Calculated properties

## Ga$_5$AlN$_5$P [Cm, #8], +1% uniaxial strain along [010]
PBE results
a-axis lattice constant: 12.24 Å
lattice constant b: 3.351 Å
lattice parameter c: 7.907 Å
calculated density: 5.081 g/cm³
mean nearest-neighbor separation: 1.992 Å
distance from nitrogen to the closest atom in its first coordination shell: 1.938 Å

## Cu$_2$InGaSe$_4$ [I-4, #82], +1% biaxial strain in the (001) plane
PBE results
a-axis lattice constant: 5.831 Å
lattice parameter c: 11.43 Å
calculated density: 5.364 g/cm³
mean nearest-neighbor separation: 2.477 Å
distance from indium to the closest atom in its first coordination shell: 2.646 Å
longest In–neighbour distance in the first coordination sphere: 2.646 Å

## Si7Ge3Sn4 [R3m], at 3 GPa
r2SCAN results
a-axis lattice constant: 4.030 Å
lattice parameter c: 70.28 Å
calculated density: 4.483 g/cm³
mean nearest-neighbor separation: 2.442 Å
distance from silicon to the closest atom in its first coordination shell: 2.338 Å
longest Si–neighbour distance in the first coordination sphere: 2.555 Å

## D019 YAl$_3$ [P6$_3$/mmc, #194], -2.4% biaxial strain in the (0001) plane
PBEsol results
a-axis lattice constant: 6.081 Å
lattice parameter c: 4.641 Å
calculated density: 3.796 g/cm³
mean nearest-neighbor separation: 2.814 Å
distance from aluminum to the closest atom in its first coordination shell: 2.747 Å
longest Al–neighbour distance in the first coordination sphere: 3.334 Å
observed: unstrained YAl3 (hexagonal, high-temperature): density = 3.6 g/cm³; unstrained YAl3 (P63/mmc): a = 6.276, c = 4.582 Å

## Na$_4$ZrCO$_6$ [C2, #5], +1.5% biaxial strain in the (010) plane
PBE results
a-axis lattice constant: 11.30 Å
lattice constant b: 5.910 Å
lattice parameter c: 6.399 Å
calculated density: 2.703 g/cm³
mean nearest-neighbor separation: 1.838 Å
distance from sodium to the closest atom in its first coordination shell: 2.235 Å

## FeCo7 [Cmm2], +1% uniaxial strain along [010]
PBE results
a-axis lattice constant: 4.976 Å
lattice constant b: 8.211 Å
lattice parameter c: 4.306 Å
calculated density: 8.841 g/cm³
mean nearest-neighbor separation: 2.475 Å
distance from cobalt to the closest atom in its first coordination shell: 2.471 Å

## Li$_2$Zn$_2$GaSb [Pm, #6], -1.2% biaxial strain in the (001) plane
PBE results
a-axis lattice constant: 7.628 Å
lattice constant b: 4.360 Å
lattice parameter c: 9.868 Å
calculated density: 5.102 g/cm³
mean nearest-neighbor separation: 2.624 Å
distance from zinc to the closest atom in its first coordination shell: 2.474 Å

## beta-NiAs$_2$, -1.6% biaxial strain in the (001) plane
r2SCAN results
a-axis lattice constant: 4.673 Å
lattice constant b: 5.677 Å
lattice parameter c: 3.610 Å
calculated density: 7.233 g/cm³
mean nearest-neighbor separation: 2.319 Å
distance from arsenic to the closest atom in its first coordination shell: 2.319 Å
observed: NiAs2 (oP6, Pnnm): a = 4.79 Å (on the paper's own axes); unstrained NiAs2 (rammelsbergite, Pnnm): density = 7.091 g/cm³ (X-ray density)

## MgZn3S4 [Pmn21]
PBEsol results
a-axis lattice constant: 3.831 Å
lattice constant b: 13.38 Å
lattice parameter c: 6.248 Å
calculated density: 3.617 g/cm³
mean nearest-neighbor separation: 2.334 Å

## TaRu [P4/mmm], -1% biaxial strain in the (001) plane
PBE results
a-axis lattice constant: 3.029 Å
lattice parameter c: 3.464 Å
calculated density: 14.74 g/cm³
mean nearest-neighbor separation: 2.754 Å
distance from tantalum to the closest atom in its first coordination shell: 2.754 Å
longest Ta–neighbour distance in the first coordination sphere: 3.464 Å
observed: unstrained TaRu (L1_0, P4/mmm): density = 14.83 g/cm³; unstrained TaRu (P4/mmm): a = 3.053, c = 3.389 Å (diffraction)

## SnPbSeTe [P4/mmm], +1.5% uniaxial strain along [001]
PBEsol results
a-axis lattice constant: 4.380 Å
lattice parameter c: 6.325 Å
calculated density: 7.286 g/cm³
mean nearest-neighbor separation: 3.097 Å
distance from lead to the closest atom in its first coordination shell: 3.097 Å
longest Pb–neighbour distance in the first coordination sphere: 3.163 Å

## EuCa$_2$InN$_3$ [Cmcm, #63]
PBE+U results
a-axis lattice constant: 9.295 Å
lattice constant b: 10.41 Å
lattice parameter c: 5.205 Å

## In$_2$Ga$_3$As$_5$ [I-4m2, #119]
PBEsol results
a-axis lattice constant: 4.119 Å
lattice parameter c: 29.23 Å
calculated density: 5.447 g/cm³
mean nearest-neighbor separation: 2.499 Å
distance from gallium to the closest atom in its first coordination shell: 2.470 Å
longest Ga–neighbour distance in the first coordination sphere: 2.478 Å

## B$_3$N$_2$P [P6$_3$/mmc, #194]
rVV10 results
a-axis lattice constant: 2.809 Å
lattice parameter c: 20.43 Å
calculated density: 2.175 g/cm³
mean nearest-neighbor separation: 1.622 Å

## Sr2HfRuO6 [I4/m], +1% biaxial strain in the (001) plane
PBEsol results
a-axis lattice constant: 5.679 Å
lattice parameter c: 8.013 Å
calculated density: 7.079 g/cm³
mean nearest-neighbor separation: 2.115 Å
distance from hafnium to the closest atom in its first coordination shell: 2.045 Å
longest Hf–neighbour distance in the first coordination sphere: 2.071 Å

## monoclinic wolframite ScNbO$_4$
r2SCAN results
a-axis lattice constant: 4.828 Å
lattice constant b: 5.695 Å
lattice parameter c: 5.101 Å
calculated density: 4.781 g/cm³
mean nearest-neighbor separation: 1.944 Å
lattice parameter β (conventional cell): 91.13 degrees